Calculated properties

Task: estimate the DFT (PBEsol) result for the (11-20) surface of CuCrS2 in R3m (6.9 Å film).
Answer: maximum site-projected spin moment 2.673 μB

Task: estimate the DFT (PBE) result for MgCoGeO4 in Imma.
Answer: maximum site-projected spin moment 2.537 μB

Task: estimate the rVV10 result for TiGaCl6 in R3.
Answer: maximum site-projected spin moment 0.628 μB

Q: What does hybrid DFT (HSE06) give for BaSrCoMnO5 in Pmmm?
A: The maximum site-projected spin moment is 3.516 μB.

Task: estimate the DFT (PBE) result for FeCuCo2Mn2Ni2 in P4mm.
Answer: maximum site-projected spin moment 3.178 μB and alloy formation enthalpy from the P4mm parent compounds FeCoMnNi and CuCoMnNi -7.769 meV atom⁻¹

Q: What does DFT (PBEsol) give for N substituting for O (next to 1 Ge and 2 Si) in GeSiO4 in Cmmm (under +2% of biaxial strain in the (001) plane ({001} on the underlying tetragonal axes), 12.5% N) (remark: doubtful)?
A: The maximum site-projected spin moment is 0.306 μB.

Q: What does DFT (r2SCAN) give for In6Al12CN17 in Cm?
A: The maximum site-projected spin moment is 0.341 μB.

Q: What does DFT-LDA give for cesium hexachlororhenate in Fm-3m?
A: The maximum site-projected spin moment is 2.144 μB.

Task: estimate the DFT (PBEsol) result for InSi26C27 in F-43m (remark: doubtful: the moment doesn't fit the electron count, so bands are partly filled on this k-mesh).
Answer: maximum site-projected spin moment 0.061 μB

Task: estimate the r2SCAN+D3(BJ)-ATM result for a neutral vacant Ba site (site 2 of 2) in Ba3SnTi2O9 in Cmm2 (30-atom cell).
Answer: maximum site-projected spin moment 0.345 μB

Q: What does HSEsol give for a TiNbO4(100) slab in I-4m2 (5.9 Å film)?
A: The maximum site-projected spin moment is 0.216 μB.

Task: estimate the DFT (PBE) result for V3Al in Pm-3n.
Answer: maximum site-projected spin moment 0.182 μB

Task: estimate the DFT (PBEsol) result for Ni6GaSi in P4/mmm.
Answer: maximum site-projected spin moment 0.141 μB

Task: estimate the DFT (PBE) result for a neutral Al vacancy (site 4 of 5) in Al5PAs4 in Cm (30-atom cell).
Answer: maximum site-projected spin moment 0.116 μB

Task: estimate the DFT (PBEsol) result for a NbVO4(110) slab in I41md (4.7 Å film).
Answer: maximum site-projected spin moment 1.284 μB

Task: estimate the PBE+rVV10L result for Co2TiSnO6 in R3.
Answer: maximum site-projected spin moment 2.554 μB

Task: estimate the PBEsol+U result for ordered K0.5Rb0.5MnF3 in Fm-3m (remark: not the ground state).
Answer: maximum site-projected spin moment 4.528 μB

Q: What does DFT (PBE) give for the (11-20) surface of KNdO2 in R-3m (7.2 Å film)?
A: The maximum site-projected spin moment is 2.824 μB.

Experimentally, PVO4 (Cmcm) has an ordered moment of 0.8 μB (for V, at 2 K, by neutron diffraction, on a powder).
Q: What does LDA+U give for CrVO4-type PVO4 in Cmcm (remark: not the ground state)?
A: The maximum site-projected spin moment is 1.900 μB.

Task: estimate the rev-vdW-DF2 result for alpha-TiCl3 in R-3.
Answer: maximum site-projected spin moment 0.833 μB

Q: What does DFT (PBE) give for a neutral vacant Sb site in CdSbS2Br in C2/m (30-atom cell)?
A: The maximum site-projected spin moment is 0.075 μB.

Task: estimate the vdW-DF result for a MnZn3(0001) slab in P63/mmc (4.3 Å film).
Answer: maximum site-projected spin moment 3.513 μB

Q: What does rev-vdW-DF2 give for a neutral Mo-on-Se antisite (site 1 of 4) in WMo3Se8 in Pmm2 (24-atom cell)?
A: The maximum site-projected spin moment is 1.509 μB.

Q: What does DFT (PBE) give for Nb substituting for Zr (4-fold site) in Zr3GeO8 in I-42m (1 in 6) (remark: doubtful)?
A: The maximum site-projected spin moment is 0.680 μB.

Q: What does hybrid DFT (HSE06) give for Rb2NiO2 in I4/mmm?
A: The maximum site-projected spin moment is 1.413 μB.

Task: estimate the HSE03 result for a neutral vacant Si site (site 9 of 11) in GeSi11 in Cm (36-atom cell).
Answer: maximum site-projected spin moment 0.199 μB

Task: estimate the DFT (PBEsol) result for Al replacing Cr in a sheet of GeCrTe3 (1 in 6).
Answer: maximum site-projected spin moment 2.994 μB

Q: What does DFT (r2SCAN) give for a hexagonal gadolinium(III) chloride(0001) slab (6.1 Å film)?
A: The maximum site-projected spin moment is 6.768 μB.

Q: What does DFT (r2SCAN) give for LiSrTiH6 in F-43m?
A: The maximum site-projected spin moment is 0.523 μB.

Task: estimate the DFT (r2SCAN) result for a (010) thin film of MgZn2O3 (about 15 Å thick ({110} on the underlying cubic axes), with Co for the outermost Zn).
Answer: maximum site-projected spin moment 2.378 μB

Q: What does PBE+D4 give for a neutral Zn vacancy (next to 3 S and 1 Se) in Zn2SSe in R3m (28-atom cell)?
A: The maximum site-projected spin moment is 0.000 μB.

Q: What does DFT (PBEsol) give for a neutral Ge vacancy (site 1 of 2) in GeSi2N4 in Pm (28-atom cell) (remark: doubtful)?
A: The maximum site-projected spin moment is 0.620 μB.